First-principles data

AcCuTeO₆ (P312, trigonal), (11-20)-oriented surface, 10.4 Å film | BEEF-vdW | valence band maximum below the vacuum level: 6.6 eV
CuIr₃In₈ (Pm-3m, cubic) | DFT (PBEsol) | cell volume per atom: 21 Å³/atom
TiRh4Al3 (P4/mmm), neutral Al vacancy (site 3 of 3), 32-atom cell | DFT (PBEsol) | mean density of states in a window of roughly ±0.4 eV centred on EF: 0.380 states/eV per atom
Nb3PtS8 (P-3m1) | GFN1-xTB (tight binding) (remark: doubtful: the cell and its end members may not have kept one structure) | energy of mixing ΔE_mix (reference states: PtS₂ and NbS₂, both in space group P-3m1): -52.30 meV atom⁻¹
CsK₂OsO₄ (I-4m2, tetragonal) | r2SCAN+rVV10 (remark: doubtful: it includes the strain energy of another functional's geometry) | formation energy from the elements: -1.5 eV per atom
Ga₂Ge₂O₇ (P2₁/c, monoclinic) | HSE06 hybrid DFT | separation of the closest pair of atoms: 1.712 angstrom
InSb₃Se₂Te₄ (Pm, monoclinic) | HSE06+D3 | average bond length from Se to its 3 closest atoms: 2.772 angstrom
BaMgZn₂Ga₂ (P-3m1, trigonal), V_Ga[0] defect, 24-atom cell, from the pure elements | mBEEF (remark: doubtful: it includes the strain energy of another functional's geometry) | E_f: 1.1 eV
TlMo₂O₂Cl₇ (Pmmn, orthorhombic), V_Cl[0] defect (site 2 of 3), 24-atom cell | DFT-LDA | M_tot per cell: 2.996 μ_B | largest local magnetic moment (spin contribution): 0.689 μ_B
WAlO₄ (Cmmm, orthorhombic), Au_W defect, 1 in 4 | PET-OMAD-S (machine-learned potential) | substitution energy E_sub: 6.2 eV
BaGeAs₂O₈ (C2/m, monoclinic), Ge_As[0] defect, 36-atom cell | HSE06 hybrid DFT | mean radial displacement of the defect's first coordination shell (positive outward): 0.077 angstrom | maximum host-atom displacement: 0.170 angstrom
Y₂C (Fd-3m, cubic), (001)-oriented surface, 10.2 Å film | r2SCAN meta-GGA | workfunction: 2.8 eV [experimental value: Y2C (R-3m): work function = 2.9 eV (polycrystal, photoelectron spectroscopy)]
Sc₂Pd₂Pt₂Zn₃ (Cm, monoclinic) | PET-OMat-S (machine-learned potential) | G_VRH: 40.65 GPa | Young's modulus (Voigt–Reuss–Hill average): 110.2 GPa | largest normal-mode wavenumber at the simulation cell's Brillouin-zone center: 245.4 cm⁻¹ | energy of mixing ΔE_mix (reference states: Sc₂Pt₄Zn₃ and Sc₂Pd₄Zn₃, both in space group C2/m): -8.683 meV atom⁻¹ | Poisson's ratio (Voigt–Reuss–Hill average): 0.356 | longitudinal acoustic velocity (polycrystalline average): 4.207 km/s
YMnCo₄ (F-43m, cubic), Re_Mn defect, 1 in 4 | HSE06 hybrid DFT | mean density of states in a window of roughly ±0.4 eV centred on EF: 0.398 states/eV per atom | spin polarisation near the Fermi level: 4.90 % | largest local magnetic moment (spin contribution): 4.304 μ_B
Ni₅Cu₆ (C2/m, monoclinic), (001)-oriented surface, 10.7 Å film | DFT (PBEsol) | workfunction: 4.5 eV
Ru₃NiAl₆ (Amm2, orthorhombic), V_Ru[0] defect (next to 9 Al, 4 Ni and 1 Ru), 30-atom cell | r2SCAN meta-GGA | mean radial displacement of the defect's first coordination shell (positive outward): -0.029 angstrom | maximum host-atom displacement: 0.159 angstrom
Co₃Sn₄ (R-3m, rhombohedral) | r2SCAN meta-GGA | formation energy from the elements: 0.1 eV per atom
ZnO (P3m1), neutral Zn vacancy (site 1 of 6), 36-atom cell | r2SCAN+D3(BJ)-ATM (remark: doubtful: the moment doesn't fit the electron count, so bands are partly filled on this k-mesh) | calculated largest gap near EF: 1.155 eV | calculated energy gap between occupied and unoccupied states: 0.000 eV [experimental value: ZnO (phase not stated): band gap = 3.4 eV (intrinsic, undoped)]
KMnVF₆ (P312, trigonal), (11-20)-oriented surface, 10.9 Å film | HISS | largest local magnetic moment (spin contribution): 4.451 μ_B
MgNi₃ (P-4m2, tetragonal) | r2SCAN+rVV10 | mean density of states in a window of roughly ±0.4 eV centred on EF: 1.076 states/eV per atom
TiTe (P-6m2, hexagonal) | r2SCAN+rVV10+SOC | cell volume per atom: 21 Å³/atom [experimental value: TiTe (P63/mmc): volume = 20.34 Å³/atom (diffraction)]
Mn2Hg5 (P4/mbm), (100) surface, 4.9 Å film | DFT-LDA | net magnetization: 1.2 μB per atom
MgZn₄O₅ (Immm, orthorhombic), (010)-oriented surface, 6.4 Å film | HSE06 hybrid DFT | average distance from each atom to its closest neighbor: 2.111 angstrom | height difference between the highest and lowest nuclei in the film: 4.298 angstrom | separation of the closest pair of atoms: 2.055 angstrom
TaGeSb (P4/nmm, tetragonal) | DFT (PBEsol) | cell volume per atom: 19 Å³/atom